We ran vdW-DF2 on WSi4C5 [R3m] (remark: doubtful: it includes the strain energy of another functional's geometry) and found that its heat of formation is -0.04 eV atom⁻¹.
When C4H6P10 [P21/c] is calculated with HSE06+D3(BJ) (remark: doubtful: it includes the strain energy of another functional's geometry), the heat of formation is 0.35 eV atom⁻¹.
When LaAlBi2 [P6/mmm] is calculated with PBEsol, the mean atomic volume is 29.0 Å3/atom.
When CoNiAl2 [Fm-3m] (on the lattice of NiAgAl2) is calculated with HSE06, the calculated bandgap is 0.00 eV.
We ran PBEsol on InGa6As7 [R3m] and found that its calculated bandgap is 0.00 eV.
When TiCo4Al3 [P4/mmm] is calculated with r²SCAN, the average DOS within approximately ±0.2 eV of the Fermi level is 0.594 states/eV per atom.
When In8N7Sb [P-4m2] is calculated with r²SCAN, the bulk modulus B is 114 GPa.
When Sc4TeS2 [Cmcm] is calculated with SevenNet-0 (machine-learned potential), the lowest optical phonon frequency at Γ (imaginary shown as negative) is -98.06 1/cm.
We ran DD-r²SCANH on CaMgC2N4 [R-3m] and found that its calculated smallest direct gap is 6.393 eV.
We ran PBEsol on Ge6SSe3Te2 [P3m1] ((0001) biaxial strain, ε∥ = +3%, ε⊥ = 0) (remark: doubtful: two programs disagree under PBEsol) and found that its energy relative to the unstrained structure is 16.08 meV atom⁻¹.
We ran PET-OMat-S (machine-learned potential) on ordered Zr0.5Ti0.5MnCu4Ga2 [I4/mmm] and found that its lowest optical phonon frequency at Γ (imaginary shown as negative) is 45.73 1/cm.
When trigonal Se [P3121] (+4.5% shear strain between [11-20] and [0001]) is calculated with HSE06+D3, the average distance from each atom to its closest neighbor is 2.348 Å, the distance from selenium to the closest atom in its first coordination shell is 2.348 Å and the d_max from Se to its first coordination shell is 2.350 Å.
We ran r²SCAN on VSi [P213] and found that its mean atomic volume is 13.1 Å3/atom.
We ran PBEsol on Mg4Hf4Cu3AgAu4 [P-43m] and found that its average DOS within approximately ±0.4 eV of the Fermi level is 0.459 states/eV per atom.
In the lab, In0.5Ga0.5P (alloy, F-43m) shows an electron mass of 0.092 m_e (film, optically detected cyclotron resonance). We ran r²SCAN on ordered In0.5Ga0.5P [P3m1] ((0001)-plane biaxial strain: -1.5%) and found that its electron effective mass m* is 0.12 m_0.
We ran PBEsol+DMFT on Ti3VRu2Si4 [Amm2] (+3% strain along [010], no Poisson relaxation) and found that its largest long-lived d-shell local moment in the paramagnetic state is 0.900 μB, its largest instantaneous d-electron local moment is 2.076 μB and its effective mass enhancement is 1.556.